DFT results

1. Al<sub>3</sub>P<sub>2</sub>As (space group P3m1), +6.75% shear strain between [1-100] and [11-20]: PBE calculated smallest direct gap 2.156 eV
2. AlGaNSb (space group Pmc2<sub>1</sub>): PBEsol density of states within about 0.2 eV of the Fermi level 0.227 states/eV per atom
3. NaSbO<sub>3</sub> (space group P4/mbm): PBEsol elastic constant C44 92.74 GPa
4. TiZrSi<sub>2</sub> (space group Pm): WC density of states within about 0.4 eV of the Fermi level 0.368 states/eV per atom
5. hexagonal CdTe: PBE density 5.492 g/cm³, mean distance to the nearest neighbour 2.866 Å, lattice constant a 4.676 Å, lattice constant c 7.666 Å, mean distance from the Cd site to its 4 nearest neighbours 2.867 Å; vs measured: density 5.9 g/cm³ (wurtzite, 300 K), a = 4.57, c = 7.47 Å (hexagonal)
6. 2H-Au: EAM (force field) bulk modulus 166 GPa; vs measured: Au (Fm-3m): bulk modulus 166 GPa (approximate)
7. ZrPb<sub>3</sub>O<sub>5</sub> (space group I4/mcm), at 6 GPa: SevenNet-l3i5 (machine-learned potential) volume 15.7 Å³/atom
8. CaKCO<sub>3</sub>F (space group P-6m2), +2% biaxial strain in the (0001) plane: revTPSS mean electron effective mass 0.60 m_e
9. Al<sub>2</sub>GaInO<sub>6</sub> (space group R3), -3% biaxial strain in the (10-10) plane: PBE+D3(BJ) (remark: doubtful) hole mass (harmonic mean over directions) 1.731 m_e
10. hexagonal Na<sub>3</sub>Sb, +1.2% biaxial strain in the (11-20) plane: PBEsol calculated smallest direct gap 0.354 eV; vs measured: Na3Sb (hexagonal, P63/mmc): band gap 1.1 eV (n-type photocathode)
11. In<sub>2</sub>PAs (space group P3m1): LDA volume 25.8 Å³/atom
12. ZnSnO<sub>2</sub> (space group P4mm), at 4 GPa: PBE+D3(BJ) lattice constant a 3.860 Å, lattice constant c 15.40 Å, density 6.255 g/cm³, mean distance to the nearest neighbour 2.092 Å, shortest distance from Zn to its first shell of neighbours 1.991 Å, longest distance from Zn to its first shell of neighbours 2.021 Å
13. Al<sub>4</sub>Mg<sub>3</sub> (space group C2/m): PET-MAD-S 1.6 (machine-learned potential) volume 18.4 Å³/atom
14. tetragonal HfSrO<sub>3</sub> (space group I4/mcm): HSE06@PBE calculated smallest direct gap 6.005 eV; vs measured: HfSrO3 (Pnma): band gap 6.1 eV (film, spectroscopic ellipsometry)
15. PdPtGeSi (space group Pmn2<sub>1</sub>): revPBE (remark: doubtful: it includes the strain energy of another functional's geometry) formation energy -0.43 eV/atom
16. Cu<sub>2</sub>Se (space group Pn-3m): PBEsol (remark: doubtful) hole mass (harmonic mean over directions) 0.668 m_e; vs measured: Cu2Se (phase not stated): hole mass 0.5 m_e (300 K, approximate)
17. Sn<sub>4</sub>PbTe<sub>5</sub> (space group I4/mmm), +2% uniaxial strain along [100]: PET-MAD-S 1.6 (machine-learned potential) volume 33.3 Å³/atom
18. NiFe7N2 (space group P4/mmm): vdW-DF-cx net magnetic moment 1.77 μB/atom
19. In3AlAs4 (space group R3m), -1.5% biaxial strain in the (0001) plane: PBEsol energy relative to the unstrained cell 4.835 meV/atom, mean in-plane stress, positive in tension -1.926 GPa
20. Zn<sub>6</sub>S<sub>3</sub>SeTe<sub>2</sub> (space group P3m1), -0.8% biaxial strain in the (0001) plane: PBEsol strain normal to the (0001) plane 0.513 %
21. rock-salt AgCl, +1.5% biaxial strain in the (110) plane: GFN1-xTB (tight binding) energy relative to the unstrained cell 1.433 meV/atom, mean in-plane stress, positive in tension 0.702 GPa
22. Sn<sub>3</sub>V<sub>10</sub>Si<sub>3</sub> (space group P-62m): PBE (remark: doubtful: it includes the strain energy of another functional's geometry) formation energy -0.11 eV/atom
23. tetragonal double perovskite GaSr<sub>2</sub>SbO<sub>6</sub>: HSE06@PBE calculated band gap 3.12 eV; vs measured: band gap 3.83 eV (B-site ordered tetragonal double perovskite, powder, 300 K, diffuse reflectance)
24. hcp Co (space group P63/mmc), -0.8% biaxial strain in the (0001) plane: r2SCAN lowest optical phonon at the zone centre (negative if imaginary) -280.1 cm⁻¹